[r2SCAN] MgCd2Sn2Se5 (R3m, #160), R3m ordered phase, 20% dissimilar pairs: calculated band-gap energy = 0.00 eV
[HSE06] Li6PO5I (F-43m, #216), biaxial ε∥ = +3%, (001) plane: calculated band-gap energy = 6.60 eV
[LDA] Cu2VTe3Se (Cm, #8): calculated band-gap energy = 0.00 eV
[r2SCAN] cubic rubidium calcium fluoride: calculated band-gap energy = 7.39 eV; vs measured: band gap 10.9 eV
[rev-vdW-DF2] ordered P2Te1.5S1.5 (Cm, #8): calculated band-gap energy = 0.27 eV
[HSE12s] NiCuSn2 (P2_1/m, #11): calculated band-gap energy = 0.00 eV
[HSE06+D3] SiH3Cl (Cmc21), at 1 GPa: calculated band-gap energy = 6.79 eV
[optB88-vdW] W2N3I3 (Pm, #6): calculated band-gap energy = 0.00 eV
[r2SCAN] Ti3Fe8Al (P3m1, #156) (remark: doubtful): calculated band-gap energy = 0.00 eV
[HSE06+D3] C4H9NSe3 (P2_12_12_1, #19): calculated band-gap energy = 1.84 eV
[HSE06] Rb2TeO2F4 (I4/m, #87), uniaxial strain ε = -2.25% along [100]: calculated band-gap energy = 5.39 eV
[r2SCAN] NiPd7B4 (Cm, #8): calculated band-gap energy = 0.00 eV
[HSE06] La2NiSn (Pnma, #62): calculated band-gap energy = 0.00 eV
[rVV10] C8H4N2Se2 (P2_1/c, #14), under 0.5 GPa pressure: calculated band-gap energy = 2.56 eV
[r2SCAN+D3(BJ)] C16H6Cl2N4 (P2_1/c, #14), under 2 GPa pressure: calculated band-gap energy = 1.40 eV
[HSE06+D3(BJ)] CS2 (P42/mnm), at 1.5 GPa: calculated band-gap energy = 3.23 eV